Computed values

| compound | symmetry | case | method | remark | result | experiment |
|---|---|---|---|---|---|---|
| 15R-ZnS | - | Sb at the Zn position (site 2 of 5), 5% Sb | DFT-HSE06 | doubtful: the run may have ended in a false, metastable or unconverged electronic or spin state | calculated widest band gap in the vicinity of the Fermi level 1.553 eV; calculated E_LUMO − E_HOMO 0.000 eV | undoped ZnS (sphalerite, F-43m): band gap = 3.6 eV |
| AlB2P2As | Cmc2_1, #36 | neutral B antisite on the As site, 72-atom cell | DFT (LDA) | - | calculated widest band gap in the vicinity of the Fermi level 0.243 eV; calculated E_LUMO − E_HOMO 0.000 eV | - |
| CuGaBr4 | I-4, #82 | - | DFT-HSE06 | - | calculated widest band gap in the vicinity of the Fermi level 3.500 eV; calculated E_LUMO − E_HOMO 3.500 eV | - |
| Ba3Sb2O | Pbam, #55 | - | DFT-HSE06 | - | calculated widest band gap in the vicinity of the Fermi level 0.918 eV; calculated E_LUMO − E_HOMO 0.918 eV | - |
| α-PbO2-type SnO2 | Pbcn, #60 | - | DFT-HSE06 | - | calculated widest band gap in the vicinity of the Fermi level 3.135 eV; calculated E_LUMO − E_HOMO 3.135 eV | SnO2 (Pbcn): band gap = 3.74 eV (film, optical transmission) |
| OsSi2 | Cmce, #64 | Ir at the Os position (site 1 of 2), 1 in 16 | DFT-HSE06 | - | calculated widest band gap in the vicinity of the Fermi level 1.432 eV; calculated E_LUMO − E_HOMO 0.000 eV | undoped OsSi2 (Cmce): band gap = 1.4 eV (approximate, from intrinsic conduction, high-temperature resistivity) |
| InSnBr3 | R3c, #161 | - | HSE12 | - | calculated widest band gap in the vicinity of the Fermi level 2.301 eV; calculated E_LUMO − E_HOMO 2.301 eV | - |
| monoclinic AlNbO4 | C2/m | Rh substituting for Nb, 1 in 6 | DFT-HSE06 | - | calculated widest band gap in the vicinity of the Fermi level 2.200 eV; calculated E_LUMO − E_HOMO 2.200 eV; net spin magnetisation per cell 2 Bohr magnetons; largest on-site spin moment 0.837 Bohr magnetons | - |